First-principles data

BaSeSO$_{6}$ (R3), +1.6% isotropic strain within the (0001) plane by HSE06+D3 → calculated energy gap 5.53 eV
LaBrI$_{2}$ (Cmcm), +3% isotropic strain within the (010) plane by DFT (LDA) → calculated energy gap 2.38 eV
MgZnO2 (Cmmm), +0.5% biaxial strain in the (001) plane by SCAN → calculated energy gap 2.49 eV; vs lab value: Mg0.5Zn0.5O (alloy): band gap 4.5 eV (film, metastable solid solution)
BaTa$_{2}$O$_{6}$ (barium metatantalate) (P4/mmm) by DFT-HSE06 → calculated energy gap 3.66 eV; vs lab value: BaTa2O6 (orthorhombic): band gap 4.1 eV
V$_{3}$Mo$_{3}$Au$_{2}$ (R32), fixed V$_{3}$Mo$_{3}$Ni$_{2}$ cell by DFT (LDA) → calculated energy gap 0.00 eV
TiPtSi (F-43m), -0.5% biaxial strain in the (001) plane by DD-RSH-CAM → calculated energy gap 1.48 eV
In$_{4}$GaAs$_{5}$ (Imm2) by DFT (LDA) → calculated energy gap 0.00 eV; vs lab value: In0.8Ga0.2As (alloy, zinc blende, F-43m): band gap 0.55 eV (film, 77 K, photoluminescence)
BaTeF$_{6}$ (C2/m), fixed SrTeF$_{6}$ cell by DFT-r2SCAN (remark: doubtful: a control may not isolate what it is meant to, or may not be quite as described) → calculated energy gap 4.63 eV